Computed values

| Crystal | Space group | Case | measured | Functional | Remark | Calculated direct band gap [eV] |
|---|---|---|---|---|---|---|
| indium sulfide InS | #58 | ε_biax = +1.6% in the (001) plane, all other strains zero | unstrained InS (orthorhombic, Pnnm): smallest direct gap = 2.58 eV (single crystal, 10 K, optical absorption) | PBEsol+D3(BJ) | doubtful: the result may owe much to the strain of another method's geometry | 1.619 |
| scandium molybdenum nitride ScMoN₃ | #40 | - | - | BLYP | - | 1.312 |
| BaBrClH | #6 | -1% biaxial strain parallel to (001) | - | sX-LDA | - | 5.823 |
| GeSiC3 | R-3m | - | - | HSE06 | - | 1.716 |